tetragonal Bi2O2Se [I4/mmm], at 2.5 GPa | hybrid DFT (HSE06) | atomic volume: 17.9 Å3/atom; vs experiment: Bi2O2Se (I4/mmm) at ambient pressure: volume 18.49 Å³/atom (diffraction)
trigonal Cd3Se2Te [P3m1] | Stillinger-Weber (force field) | atomic volume: 29.7 Å3/atom
tetragonal Zn3Ti [P4/mmm] | DFT (PBEsol) | atomic volume: 14.3 Å3/atom; vs experiment: Zn3Ti (Pm-3m): volume 15.20 Å³/atom (diffraction)
zinc-blende PbTe [F-43m] | TPSS | atomic volume: 49.5 Å3/atom; vs experiment: PbTe (Fm-3m): volume 33.90 Å³/atom (diffraction)
orthorhombic Al3Ir [Cmcm] | vdW-DF-cx | atomic volume: 15.2 Å3/atom
CdY2SiO6 [R-3] | DFT (r2SCAN) | atomic volume: 11.6 Å3/atom
SrYGa4 [I-4m2] | SevenNet-0 (machine-learned potential) | atomic volume: 23.4 Å3/atom
MgGa2Se4 [P-42m] | PBEsol+D3(BJ)-ATM | atomic volume: 23.9 Å3/atom